First-principles data

Task: estimate the MACE-MPA-0 (machine-learned potential) result for MnRhZn2 (space group P4/mmm).
Answer: bulk modulus B 138 GPa

Q: What does HSE06 give for ordered Sr0.5Ca0.5AgAs0.5P0.5 (space group P-3m1) (2 + 2 superlattice)?
A: The effective mass of electrons is 0.06 m0.

Task: estimate the PBEsol result for Na2TiAlTe4 (space group P-3m1) (1 + 1 superlattice).
Answer: cell volume per atom 26.1 Å³/atom

Task: estimate the r²SCAN result for Th2CuAgAsPO2 (space group Pmm2) (1 + 1 superlattice).
Answer: theoretical E_g 0.00 eV

Task: estimate the r²SCAN result for Ti6SnPb (space group Pm-3) (1 + 1 superlattice).
Answer: formation enthalpy -0.23 eV atom⁻¹

Q: What does Stillinger-Weber (force field) give for ZnCd5Se2Te4 (space group P3m1)?
A: The bulk modulus B is 48 GPa.

Task: estimate the HSE06 result for Au3InBi2 (space group I4/mmm) (remark: doubtful: it includes the strain energy of another functional's geometry).
Answer: formation enthalpy 0.00 eV atom⁻¹

When Cr2As (P4/nmm) is measured, the volume is 13.64 Å³/atom (diffraction).
Task: estimate the LDA result for Cr2As (space group Fm-3m) (remark: not the ground state).
Answer: cell volume per atom 14.2 Å³/atom

Q: What does HISS give for Sc4Hf2TlIn (space group P4/mmm) (2 + 2 superlattice)?
A: The density of states within about 0.4 eV of the Fermi energy is 0.751 states/eV per atom.

Task: estimate the r²SCAN result for CeZrS4 (space group P4/mmm) (1 + 1 superlattice).
Answer: strong-absorption edge at α = 10 × 10⁴ cm⁻¹ 1.376 eV, reflectance at 589 nm 42.67 %, real refractive index (589 nm) 3.361, optical extinction coefficient at a wavelength of 589 nm 2.106, real refractive index (193 nm) 1.970 and optical extinction coefficient at a wavelength of 193 nm 1.491

Task: estimate the r²SCAN result for TaSbRh6 (space group P4/mmm) (1 + 1 superlattice).
Answer: density of states within about 0.4 eV of the Fermi energy 0.617 states/eV per atom

Q: What does MACE-MPA-0 (machine-learned potential) give for BaPtGaSnGe (space group Aem2) (1 + 1 superlattice)?
A: The bulk modulus B is 63 GPa.

Task: estimate the MACE-MPA-0 (machine-learned potential) result for Ti4Cu3Ni3 (space group Cmmm) (1 + 1 superlattice).
Answer: cell volume per atom 13.5 Å³/atom

Task: estimate the EAM (force field) result for AlAg (space group P-3m1) (2 + 2 superlattice) (remark: doubtful: it relaxed to a cell whose proportions differ from the given one's by over 8%).
Answer: bulk modulus B 93 GPa

Q: What does WC give for TaMoC2 (space group P-6m2) (1 + 1 superlattice) (remark: doubtful: it includes the strain energy of another functional's geometry)?
A: The formation enthalpy is -0.25 eV atom⁻¹.

Q: What does PBEsol give for ordered Hf0.5Ti0.5GeO4 (space group I-4) (1 + 1 superlattice) (remark: doubtful)?
A: The effective mass of electrons is 5.56 m0.

Q: What does GAM give for ordered Hf0.5Zr0.5TiIr (space group Imm2) (1 + 1 superlattice)?
A: The density of states within about 0.4 eV of the Fermi energy is 0.790 states/eV per atom.

Q: What does PBEsol give for MnAsTe2 (space group P-3m1) (3 + 3 superlattice)?
A: The theoretical E_g is 0.00 eV.

Task: estimate the r²SCAN+D3(BJ)+SOC result for PdTeSe (space group P3m1) (3 + 3 superlattice).
Answer: density of states within about 0.4 eV of the Fermi energy 0.458 states/eV per atom

Measurements on SrO (cubic, Fm-3m) find a shear modulus of 59 GPa (293 K, polycrystal average from single-crystal data) and a Young's modulus of 143 GPa (polycrystal, 293 K).
Task: estimate the rigid-ion Morse (force field) result for SrO (space group P6_3/mmc).
Answer: Hill shear modulus 38.08 GPa, polycrystalline Young's modulus (Hill) 97.39 GPa, elastic stiffness coefficient c11 112.5 GPa, elastic stiffness coefficient c12 53.84 GPa, elastic stiffness coefficient c13 38.26 GPa and elastic stiffness coefficient c33 182.0 GPa

Q: What does r²SCAN give for ordered Hf0.5Zr0.5RuN2 (space group P2/m)?
A: The mass density is 10.39 g/cm3, the ⟨d_NN⟩ is 2.190 Å, the cell length a is 4.879 Å, the b is 3.293 Å, the lattice constant c is 5.703 Å and the conventional unit-cell parameter β is 112.9 degrees.

Task: estimate the r²SCAN result for ZnIn2GeAs2P2 (space group P-42_1m) (2 + 2 superlattice).
Answer: theoretical E_g 0.70 eV

Q: What does MVS give for LaCoGa2Bi (space group P4/mmm)?
A: The density of states within about 0.4 eV of the Fermi energy is 0.662 states/eV per atom.

Q: What does PBEsol give for CuBSeS (space group I2_12_12_1) (1 + 1 superlattice)?
A: The cell volume per atom is 15.1 Å³/atom.

Task: estimate the r²SCAN result for CaHgGe (space group P6_3/mmc).
Answer: cell volume per atom 24.4 Å³/atom

As measured, CdTiO3 (phase not stated) has a band gap of 2.8 eV.
Q: What does HSE06 give for CdTiO3 (space group R3c)?
A: The theoretical E_g is 4.09 eV.

Q: What does PBEsol give for ordered In0.5Ga0.5As (space group P3m1) (2 + 2 superlattice)?
A: The Debye temperature Θ_D from the average sound velocity is 266.5 K.

In experiments on SnSe2 (phase not stated), the band gap is 1.0 eV (indirect, bulk).
Q: What does GW (G0W0 from HSE06) give for SnSe2 (space group I-42d)?
A: The theoretical E_g is 2.84 eV.

Q: What does MACE-MPA-0 (machine-learned potential) give for LiPdCu6 (space group P4/nmm) (2 + 2 superlattice)?
A: The bulk modulus B is 112 GPa.

When Nb2C (β) is measured, the formation enthalpy is -195 kJ/mol (298.15 K).
Task: estimate the optB88-vdW result for Nb2C (space group P-3m1) (remark: doubtful: it includes the strain energy of another functional's geometry).
Answer: formation enthalpy -0.52 eV atom⁻¹

Q: What does r²SCAN give for MgHfZrIn (space group Pmmm) (2 + 2 superlattice)?
A: The average distance between Hf and its 12 nearest neighbours is 3.115 Å.

Q: What does r²SCAN give for MgCdGe2P4 (space group R3m) (2 + 2 superlattice)?
A: The formation enthalpy is -0.12 eV atom⁻¹.